DFT results

[PBE+D3(BJ)] AlMg10As (Amm2) (remark: doubtful: it includes the strain energy of another functional's geometry): formation energy from the elements = -0.03 eV per atom
[PBEsol] BSb, two-dimensional crystal: average nearest-neighbor distance ⟨d_NN⟩ = 2.133 Å, thickness d from the bottommost to the topmost atom = 0.000 Å, unit-cell edge length a = 3.695 Å, average distance from the Sb site to its 3 nearest neighbors = 2.133 Å
[PBEsol] L12-ordered Pd3Co: elastic constant C12 = 174.1 GPa, elastic constant C44 = 113.5 GPa, largest local spin magnetic moment μ_spin = 2.007 μ_B, Poisson's ratio (Voigt–Reuss–Hill average) = 0.329, longitudinal wave speed c_L in a polycrystal = 5.199 km/s, polycrystalline transverse sound velocity = 2.623 km/s; vs lab value: Pd3Co (alloy, Fm-3m): ordered moment = 2 μB (for Co, neutron diffuse scattering)
[HSE06@PBE] NaHZnSiO4 (P212121), +1.5% biaxial strain in the (100) plane: computed min. direct gap = 5.388 eV
[r2SCAN] Hf7CN6 (R-3m): unit-cell edge length a = 3.203 Å, c-axis length = 54.92 Å, mass per unit volume = 13.73 g/cm3, average nearest-neighbor distance ⟨d_NN⟩ = 2.256 Å, shortest bond length from Hf to its first coordination sphere = 2.252 Å, largest Hf–ligand distance in the first coordination shell = 2.307 Å
[LAK] AlInPSb (P3m1): volume per atom = 28.6 A^3/atom
[PET-OMat-S (machine-learned potential)] SnSe2 (Fd-3m): frequency of the lowest Γ-point optical mode (negative values denote imaginary frequencies) = 48.76 1/cm
[PBE] Ru7Nb4Ta3 (P4mm): volume per atom = 16.1 A^3/atom